Computed values

[r²SCAN] Cu₂AgCl₄ [I-4, tetragonal]: E_form = -0.7 eV per atom
[vdW-DF2] BiSbS2Te [P2/m]: effective mass of electrons = 0.18 mₑ
[r²SCAN] InNi₅ [P-62m, hexagonal], at the lattice parameters of Cu₅In: magnetic moment = 0.4 Bohr magnetons per atom
[r²SCAN] NiSb₂ [Pnnm, orthorhombic]: mean density of states in a window of roughly ±0.2 eV centred on E_F = 0.392 states/eV per atom, ħω_p (directional average) = 4.878 eV
[HSE] RbCs₃Te₂ [P-4m2, tetragonal], (001) in-plane biaxial strain of +1.5%: computed E_g = 2.5 eV
[LDA] pyrite-type MgF₂, under an applied pressure of 2 GPa: volume per atom = 9 Å3/atom [measured: MgF2 (P42/mnm) at ambient pressure: volume = 10.73 Å³/atom (diffraction)]
[HISS] CrB-type VB [Cmcm], -2.4% uniaxial strain along [010], other dimensions held: computed E_g = 0.0 eV [measured: unstrained VB (Cmcm): band gap = 0 eV (metallic, no gap)]
[HSE] Sc₃C₂ [R-3m, rhombohedral] (remark: without LO-TO splitting): maximum zone-center phonon frequency (no LO-TO splitting) = 633 cm-1
[SCAN+rVV10] PtSnZrS₄Se₂ [Cm, monoclinic] (remark: doubtful: the cell and its end members may not have kept one structure): excess enthalpy over a mechanical mixture of Cm ZrSn₂S₄Se₂ and Cm ZrPt₂S₄Se₂ = 11.63 meV atom⁻¹
[GGA-PBEsol] α-cristobalite SiO₂: volume per atom = 15 Å3/atom [measured: volume = 14.11 Å³/atom (10 K, diffraction)]
[MACE-MPA-0 (machine-learned potential)] Ni₂La₂I [P-6m2, hexagonal]: E_form = -0.8 eV per atom
[GFN1-xTB (tight binding)] TiN [P6₃/mmc, hexagonal], starting from the wurtzite structure (remark: doubtful: it relaxed to a cell whose proportions differ from the given one's by over 8%): volume per atom = 10 Å3/atom [measured: TiN (Fm-3m): volume = 9.49 Å³/atom (diffraction)]
[HSE] SnNa₂F₆ [P-31m, trigonal]: computed E_g = 7.7 eV
[r²SCAN] GaAl₂Zr₆C₃ [C2/m, monoclinic], (001) in-plane biaxial strain of -2%: lowest zone-center optical phonon frequency (negative if imaginary) = 91.25 cm-1
[HSE] Sn₂Al₂Mg₄CaSr [Amm2, orthorhombic]: mean density of states in a window of roughly ±0.2 eV centred on E_F = 0.225 states/eV per atom
[GGA-PBEsol] MgBa₂S₂I₂ [I4/mmm, tetragonal]: bulk modulus = 36 GPa
[r²SCAN] IrPdGe [P6₃mc, hexagonal]: product of resistivity and electron mean free path along the c direction = 21.10 10⁻¹⁶ Ω m²
[PET-OMat-S (machine-learned potential)] Al₄FeCr₃ [P4/mmm, tetragonal] (remark: not the ground state): E_form = -0.1 eV per atom
[DSH] LuRb₃Br₆ [R-3, rhombohedral]: computed E_g = 7.6 eV
[r²SCAN] Pd₂YCa [P4/mmm, tetragonal] (remark: without LO-TO splitting): maximum zone-center phonon frequency (no LO-TO splitting) = 212 cm-1
[r2SCAN+rVV10] h-BN [P63/mmc], started as P63/mmc: volume per atom = 9 Å3/atom [measured: volume = 9.04 Å³/atom (diffraction)]
[r²SCAN] LiRh₂Si₂ [P4/mbm, tetragonal] (remark: doubtful): ρ(300 K) = 24 micro-ohm cm
[GGA-PBEsol] antiperovskite SnCa₃O, -3% [111] uniaxial strain: volume per atom = 21 Å3/atom [measured: unstrained SnCa3O (Pm-3m): volume = 22.59 Å³/atom (diffraction)]
[r²SCAN] Fe₂Y₂CSi₂ [C2/m, monoclinic], under an applied pressure of 4.5 GPa: lowest zone-center optical phonon frequency (negative if imaginary) = 155.0 cm-1